MACE-MPA-0 (machine-learned potential) predicts that HfGeSi2O8 [Pm] has a lowest optical-branch frequency at the BZ center (negative for an imaginary mode) of 131.1 1/cm.

r²SCAN gives HgIn2PbI3Cl [P1] (ordering with P1 symmetry, 40% of pairs unlike) (remark: doubtful) a conduction-band effective mass of 0.41 mₑ.

OFR2 predicts that the chromium palladium telluride Cr2PdTe6 [P-31m] (under uniaxial strain of -0.5% in the [11-20] direction) has a net spin moment of 0.6 Bohr magnetons per atom.

PBEsol gives ZrCo5 intermetallic [F-43m] a net spin moment of 1.1 Bohr magnetons per atom.

r2SCAN+D3(BJ) gives the gallium aluminum selenide GaAlSe2 [P-6m2] (at the lattice parameters of GaAlTe2) a C33 of 2.34 GPa, a C44 of 5.38 GPa and a νH of 0.029.

PBEsol predicts that Fe5Pt3 intermetallic [I4/mmm] (at the lattice parameters of Fe5Co3) has a net spin moment of 1.6 Bohr magnetons per atom.

PBEsol+D3 predicts that AgC4N3 [Ima2] has a theoretical band-gap energy of 3.3 eV.

rVV10 predicts that TiVS2Se2 [P-3m1] (remark: doubtful) has a spin-orbit-induced magnetic anisotropy energy (positive for an easy axis) of -0.042 meV per atom.

SG4 gives the calcium magnesium selenide Ca5MgSe6 [P-62m] an average volume per atom of 30 A^3/atom.

PBEsol predicts that Sr4Ti3O10 [I4/mmm] has a theoretical direct gap Eg,dir of 2.146 eV.

r2SCAN+D4 predicts that wurtzite GaAs has an absorption edge at α = 10 μm⁻¹ of 2.444 eV, a 589 nm reflectivity of 34.32 %, an optical constant n at 589 nm of 3.815, an optical extinction coefficient at a wavelength of 589 nm of 0.219, an optical constant n at 193 nm of 1.395 and an optical extinction coefficient at a wavelength of 193 nm of 2.859. Experiment gives GaAs (zincblende, F-43m) a refractive index of 3.3 (300 K).

PET-MAD-S 1.6 (machine-learned potential) gives PbSe [I-43m] an average volume per atom of 60 A^3/atom. Experimentally, PbSe (Fm-3m) has a volume of 28.71 Å³/atom (diffraction).

optPBE-vdW gives Cr3Hf4 intermetallic [I4/mmm] (remark: doubtful: it includes the strain energy of another functional's geometry) a heat of formation of 0.2 eV per atom.

HSE06 gives the zinc gallium fluoride ZnGaF5 [Immm] (under uniaxial strain of -3% in the [100] direction) a theoretical band-gap energy of 6.5 eV.

LAK predicts that BaSc2Te4O12 [P-1] has a median optical transition energy of 7.929 eV.

B3LYP predicts that the mercury chloride HgCl2 [P-3m1] has a theoretical direct gap Eg,dir of 3.708 eV. Experiment gives HgCl2 (Pnma) a band gap of 4.4 eV.

HISS predicts that Ni2AgCu5 intermetallic [C2/m] (-1% (010) biaxial strain) has a theoretical band-gap energy of 0.0 eV.

mBJ+SOC predicts that Na2SiMoN4 [I-4] (at the lattice parameters of Na2GeMoN4) has a theoretical band-gap energy of 2.7 eV.

SevenNet-l3i5 (machine-learned potential) predicts that the tin carbide Sn4C5 [C2/m] has a lowest optical-branch frequency at the BZ center (negative for an imaginary mode) of 80.63 1/cm.

r²SCAN gives the chromium cobalt telluride CrCo3Te4 [P-43m] a net spin moment of 1.1 Bohr magnetons per atom.

LDA predicts that Al3N2As [Cmc21] (+2.25% (001) biaxial strain) has a direction-averaged hole mass mh (harmonic mean) of 1.013 mₑ.

PBEsol predicts that InScAl2N4 [P3m1] has a bulk modulus B of 165 GPa.

rMS-RPBEl predicts that the lead tin oxide PbSnO3 [I4/mcm] (+1.5% (001) biaxial strain) has an average volume per atom of 14 A^3/atom. Experimentally, unstrained PbSnO3 (Fd-3m) has a volume of 15.39 Å³/atom (diffraction).

AM05 predicts that the magnesium tin arsenide MgSn2As2 [R-3m] has a heat of formation of -0.2 eV per atom.

r²SCAN predicts that In6BSb7 [R3] has an average volume per atom of 32 A^3/atom.

TM predicts that the vanadium indium oxide V2InO6 [C2/m] (+2.25% (001) biaxial strain) has a DOS near EF (about ±0.2 eV) of 0.294 states/eV per atom, a spin polarisation near the Fermi level of 99.97 % and a maximum site-projected spin moment of 0.520 Bohr magnetons.

LDA gives cubic perovskite AgTaO3 (at the lattice parameters of KTaO3) a direction-averaged hole mass mh (harmonic mean) of 1.617 mₑ, a Voigt–Reuss–Hill shear modulus of 88.95 GPa, a Hill-averaged Young's modulus of 234.0 GPa, a C11 of 438.1 GPa and a C12 of 98.23 GPa.

BLYP predicts that the zirconium tungsten germanide Zr2WGe6 [C222] has an average volume per atom of 19 A^3/atom.

r²SCAN predicts that Nb3TeSe5 [Cm] (remark: doubtful: it includes the strain energy of another functional's geometry) has a heat of formation of -0.9 eV per atom.

PBEsol predicts that bcc Fe [Im-3m] (+3% biaxial strain in the (110) plane, other dimensions held) has a DOS near EF (about ±0.2 eV) of 0.970 states/eV per atom, a ⟨vF⟩ of 3.904 10⁵ m/s, a spin polarisation near the Fermi level of 43.33 %, a maximum site-projected spin moment of 2.208 Bohr magnetons, a spin-orbit-induced magnetic anisotropy energy (positive for an easy axis) of -0.012 meV per atom and a Ku of -0.172 MJ/m³. Experiment gives unstrained Fe (Im-3m) an ordered moment of 2.18 μB (for Fe, net of 3d and 4s parts, neutron diffraction). Experiment gives unstrained Fe (bcc, Im-3m) a magnetic anisotropy constant of 0.048 MJ/m³ (300 K).

SOGGA predicts that Gd2Ni8SiGe [Immm] (remark: doubtful: it includes the strain energy of another functional's geometry) has a heat of formation of -0.6 eV per atom.

PBEsol predicts that the cobalt nickel zinc oxide CoNiZnO4 [Imma] (under 5 GPa) has an a-axis length of 5.620 Å, a b-axis lattice constant of 5.650 Å, a lattice parameter c of 8.197 Å, a ρ_calc of 6.304 g cm⁻³, an average distance from each atom to its closest neighbor of 1.887 Å and a minimum distance from Ni to its nearest neighbors of 1.903 Å.